Simulation summary

We ran DFT-PBEsol on cubic K₂NaBi (F4̄3m) (remark: without LO-TO splitting) and found that its top optical phonon is 124 cm-1.
When orthorhombic InGa₃P₃As (Amm2) (uniaxial strain ε = +0.5% along [001]) is calculated with DFT-r2SCAN (remark: without LO-TO splitting), the top optical phonon is 363 cm-1.
When CrB4 (Immm) (-1.6% biaxial strain in the (001) plane) is calculated with DFT-PBEsol (remark: without LO-TO splitting), the top optical phonon is 979 cm-1.
We ran DFT-PBEsol on monoclinic Na₂Ga₂OSe₃ (C2) (uniaxial strain ε = +0.5% along [010]) (remark: without LO-TO splitting) and found that its top optical phonon is 603 cm-1.
We ran rVV10 on monoclinic Sc₃AsS₂Se₄ (Cm) (uniaxial strain ε = +0.75% along [010]) (remark: without LO-TO splitting) and found that its top optical phonon is 303 cm-1.
We ran DFT-PBEsol on tetragonal NaRbK₂OI₂ (I4mm) (remark: without LO-TO splitting) and found that its top optical phonon is 340 cm-1.
When hexagonal BaNi₃Ga₂ (P6/mmm) is calculated with DFT-PBEsol (remark: without LO-TO splitting), the top optical phonon is 262 cm-1.
We ran DFT-PBEsol on orthorhombic B₅N₃PAs (Imm2) (pressure: 2 GPa) (remark: without LO-TO splitting) and found that its top optical phonon is 1028 cm-1.
We ran MACE-MPA-0 (machine-learned potential) on rhombohedral CaSb₂ZrO₆ (R3) (remark: without LO-TO splitting) and found that its top optical phonon is 656 cm-1.
When δ-tungsten carbide ((112̄0)-plane biaxial strain: +3%) is calculated with PET-MAD-S 1.6 (machine-learned potential) (remark: without LO-TO splitting), the top optical phonon is 568 cm-1.
We ran DFT-PBEsol on triclinic MgCdSeS (P1) (remark: without LO-TO splitting) and found that its top optical phonon is 351 cm-1.
We ran MACE-MPA-0+D3(BJ) (machine-learned potential) on alpha-Bi₂SeO₅ (Aem2) (uniaxial strain ε = -0.8% along [001]) (remark: without LO-TO splitting) and found that its top optical phonon is 777 cm-1.
We ran DFT-r2SCAN on V2MoCu (Fm-3m) (remark: without LO-TO splitting) and found that its top optical phonon is 259 cm-1.
When orthorhombic cesium nitrite (Amm2) is calculated with DFT-PBEsol (remark: without LO-TO splitting), the top optical phonon is 1315 cm-1.
When trigonal GaAl₂N₃ (P3m1) (pressure: 4.5 GPa) is calculated with DFT-r2SCAN (remark: without LO-TO splitting), the top optical phonon is 817 cm-1.
When tetragonal SrMgAgSn₂ (I4̄m2) (uniaxial strain ε = -1.5% along [001]) is calculated with DFT-r2SCAN (remark: without LO-TO splitting), the top optical phonon is 241 cm-1.
We ran SOGGA11 on tetragonal CuPdAs (P4/nmm) (remark: without LO-TO splitting) and found that its top optical phonon is 202 cm-1.
When VWO2 (R-3m) is calculated with DFT-HSE06 (remark: without LO-TO splitting), the top optical phonon is 642 cm-1.
We ran optPBE-vdW on hexagonal LaGaAl (P6₃/mmc) (remark: without LO-TO splitting) and found that its top optical phonon is 322 cm-1.
When tetragonal CaScTaAu₂ (I4̄m2) is calculated with PET-MAD-S 1.6 (machine-learned potential) (remark: without LO-TO splitting), the top optical phonon is 249 cm-1.
When orthorhombic TaNb₅AsP₅ (Imm2) is calculated with MACE-MPA-0 (machine-learned potential) (remark: without LO-TO splitting), the top optical phonon is 306 cm-1.
Experimentally, unstrained CsPbCO3F (P-6m2) has a highest zone-centre phonon of 1407 cm⁻¹ (vibrational spectroscopy). When hexagonal CsPbCO₃F (P6̄m2) ((0001)-plane biaxial strain: +1.5%) is calculated with PBEsol+SOC (remark: without LO-TO splitting), the top optical phonon is 1398 cm-1.
When orthorhombic V₄WRu (Cmmm) is calculated with HSEsol (remark: without LO-TO splitting), the top optical phonon is 362 cm-1.
When rhombohedral Y₅B (R3̄m) is calculated with DFT-HSE06 (remark: without LO-TO splitting), the top optical phonon is 445 cm-1.
In the lab, unstrained GeSe (gamma, hexagonal layered, P63mc) shows a highest zone-centre phonon of 269 cm⁻¹ (Raman spectroscopy). We ran DFT (LDA) on α-germanium selenide (uniaxial strain ε = -1% along [010]) (remark: without LO-TO splitting) and found that its top optical phonon is 220 cm-1.
We ran N12 on ZnHg3S4 (Amm2) (remark: without LO-TO splitting) and found that its top optical phonon is 299 cm-1.
We ran DFT-r2SCAN on rhombohedral Co₄P₄SeS₃ (R3) (remark: without LO-TO splitting) and found that its top optical phonon is 470 cm-1.
We ran DFT-r2SCAN on orthorhombic YGaO₃ (Pcca) (remark: without LO-TO splitting) and found that its top optical phonon is 748 cm-1.
When tetragonal Fe2B (I4/mcm) (at 4 GPa) is calculated with MACE-MPA-0 (machine-learned potential) (remark: without LO-TO splitting), the top optical phonon is 535 cm-1.
We ran DFT-HSE06 on Ag3CoAl4 (P4/mmm) (remark: without LO-TO splitting) and found that its top optical phonon is 368 cm-1.
As measured, AlN (F-43m) has a highest zone-centre phonon of 646 cm⁻¹ (film, infrared spectroscopic ellipsometry). When aluminum nitride (applied [0001]–[11̄00] shear of +1.5%) is calculated with DFT-r2SCAN (remark: without LO-TO splitting), the top optical phonon is 743 cm-1.
We ran MACE-MPA-0 (machine-learned potential) on Pb3C2Ge (Imm2) (remark: without LO-TO splitting) and found that its top optical phonon is 401 cm-1.